C20H8CoN6S8 (P-1): calculated and measured properties

### Volume
| source | value | notes |
|---|---|---|
| r²SCAN+rVV10 | 13.47 Å³/atom | calculated |
| lab | 14.08 Å³/atom | 253 K, diffraction |